We ran r2SCAN on Ce2Co2Si5Ge [Amm2] and found that its mass per unit volume is 6.267 g/cm^3, its mean nearest-neighbour (NN) spacing is 2.395 angstrom, its a is 5.829 angstrom, its cell length b is 5.823 angstrom, its c-axis lattice parameter is 9.541 angstrom and its nearest-neighbor distance averaged over Ge atoms is 2.298 angstrom. We ran r2SCAN+rVV10 on NbWSeTe3 [P3m1] (remark: without LO-TO splitting) and found that its ω_max(Γ) is 282 cm^-1. We ran PBEsol on La4NAsSb2 [P2/m] and found that its DOS near E_F (about ±0.2 eV) is 0.291 states/eV per atom, its Hill shear modulus is 21.19 GPa, its modulus of elasticity (Hill average) is 57.85 GPa, its ν_H is 0.365, its aggregate compressional wave velocity V_P is 3.885 km s⁻¹ and its polycrystalline transverse sound velocity is 1.790 km s⁻¹. We ran HSE06 on Cs2CaMg2S4 [C2/m] and found that its calculated minimum vertical band gap is 3.936 eV. When BaSrMnTeO6 [F-43m] is calculated with r2SCAN (remark: not the ground state), the cell volume per atom is 13.5 Å3/atom. When Zr4CN3 [R-3m] is calculated with r2SCAN, the calculated VBM–CBM gap is 0.00 eV. We ran MS2 on AlB2-type NbB2 [P6/mmm] and found that its cell volume per atom is 9.1 Å3/atom. We ran LDA on Zn4La [I4/mmm] and found that its formation energy is -0.26 eV per atom. Experimentally, Zn4La (Cmcm) has a formation enthalpy of -162 kJ/mol (give or take 0.031, at 298 K, by solution calorimetry in tin).